DFT results

* VHf2SeS5 (Cm), at 3 GPa: rVV10+SOC net magnetic moment μ 0.12 μB/atom
* Co<sub>5</sub>PtCu (I4mm, no. 107): BEEF-vdW net magnetic moment μ 1.22 μB/atom
* BaMoPO₆ (P312, No. 149): r2SCAN net magnetic moment μ 0.11 μB/atom
* Eu<sub>2</sub>CuAu<sub>3</sub>Sn<sub>4</sub> (C222, no. 21), cell parameters taken from Eu<sub>2</sub>CuAu<sub>3</sub>Ge<sub>4</sub>: PBEsol net magnetic moment μ 1.36 μB/atom
* Mn<sub>3</sub>Cd<sub>11</sub> (C2/m, no. 12): MS-PBEl net magnetic moment μ 0.83 μB/atom
* SrFeSb<sub>2</sub>O<sub>6</sub> (R3, no. 146): AK13 net magnetic moment μ 0.40 μB/atom
* FeCoPtNi (Pmmm, no. 47), +1% (001) biaxial strain: LDA net magnetic moment μ 1.37 μB/atom; vs experiment: unstrained Fe0.25Co0.25Ni0.25Pt0.25 (alloy, Fm-3m): saturation moment per atom = 1.464 μB (magnetization isotherm at 50 K)
* MgNiO<sub>2</sub> (P4/mmm, no. 123): HSE06 net magnetic moment μ 0.50 μB/atom
* Co7Ni2 (P-31m): HISS net magnetic moment μ 1.63 μB/atom
* Ba<sub>3</sub>NiO<sub>4</sub> (R-3c, no. 167): WC net magnetic moment μ 0.25 μB/atom
* ScCuF<sub>6</sub> (R-3m, no. 166): r2SCAN net magnetic moment μ 0.25 μB/atom
* Ni3Li (I4/mmm): BEEF-vdW net magnetic moment μ 0.35 μB/atom
* Sc<sub>2</sub>CrNi<sub>9</sub> (P4/mmm, no. 123), under uniaxial strain of +1% in the [001] direction: PBEsol net magnetic moment μ 0.07 μB/atom
* Ni<sub>7</sub>Mg (Fm-3m, no. 225), +0.5% (001) biaxial strain: WC (remark: doubtful) net magnetic moment μ 0.40 μB/atom
* Ta<sub>3</sub>VMn<sub>4</sub>Co<sub>8</sub> (Pm-3m, no. 221), +1% (111) biaxial strain: r2SCAN net magnetic moment μ 1.50 μB/atom
* Co<sub>2</sub>AlInO<sub>8</sub> (P-1, no. 2): HSE06 net magnetic moment μ 0.33 μB/atom